{"compound": "HfGeO4", "space_group": "Cmmm", "method": "PW91", "heat of formation [eV/atom]": -2.50}
{"compound": "ordered CdSe₀.₅Te₀.₅", "space_group": "#156", "method": "revTPSS", "heat of formation [eV/atom]": -0.44}
{"compound": "CdZnSeO", "space_group": "#24", "method": "MACE-MPA-0 (machine-learned potential)", "heat of formation [eV/atom]": -0.95}
{"compound": "InGaAsSb", "space_group": "Pmm2", "method": "PET-OMAD-S (machine-learned potential)", "heat of formation [eV/atom]": -0.14}
{"compound": "Pb2CoN2", "space_group": "I4/mmm", "method": "DFT-PBEsol", "remark": "not the ground state", "heat of formation [eV/atom]": 0.61}
{"compound": "ZnSnAs₂", "space_group": "#156", "method": "DFT-PBEsol", "remark": "doubtful: it includes the strain energy of another functional's geometry", "heat of formation [eV/atom]": -0.10, "lab value": "ZnSnAs2 (I-42d): formation enthalpy -58.6 kJ/mol"}
{"compound": "Ca₄Nb₂O₉", "space_group": "#164", "method": "DFT-PBE", "heat of formation [eV/atom]": -2.84}
{"compound": "Mg2PBr", "space_group": "R3m", "method": "DFT-r2SCAN", "remark": "doubtful: it includes the strain energy of another functional's geometry", "heat of formation [eV/atom]": -0.94}
{"compound": "CaSc2ZrO6", "space_group": "P21/c", "method": "DFT-PBEsol", "heat of formation [eV/atom]": -3.33}
{"compound": "Cd3InAlO6", "space_group": "R3m", "method": "revPBE", "remark": "doubtful: it includes the strain energy of another functional's geometry", "heat of formation [eV/atom]": -1.23}
{"compound": "Ba₂ZrTiO₆", "space_group": "#99", "system": "starting from the monoclinic Cm structure", "method": "MACE-MPA-0 (machine-learned potential)", "heat of formation [eV/atom]": -3.30}
{"compound": "Pb₃Sn₂S₅", "space_group": "#12", "method": "SCAN", "heat of formation [eV/atom]": -0.53}
{"compound": "Ca₂BiNbO₆", "space_group": "#123", "method": "DFT-PBE", "remark": "doubtful: it includes the strain energy of another functional's geometry", "heat of formation [eV/atom]": -2.07}
{"compound": "La₅Sn₃", "space_group": "#193", "method": "RPBE", "remark": "doubtful: it includes the strain energy of another functional's geometry", "heat of formation [eV/atom]": -0.69}
{"compound": "β-Si₃N₄", "system": "starting from the P63 structure", "method": "DFT-PBEsol", "heat of formation [eV/atom]": -1.26, "lab value": "formation enthalpy -828 kJ/mol (powder, 298.15 K, fluorine combustion calorimetry)"}
{"compound": "CdMnZnSe₃", "space_group": "#44", "method": "DFT-PBEsol", "remark": "not the ground state", "heat of formation [eV/atom]": -0.47}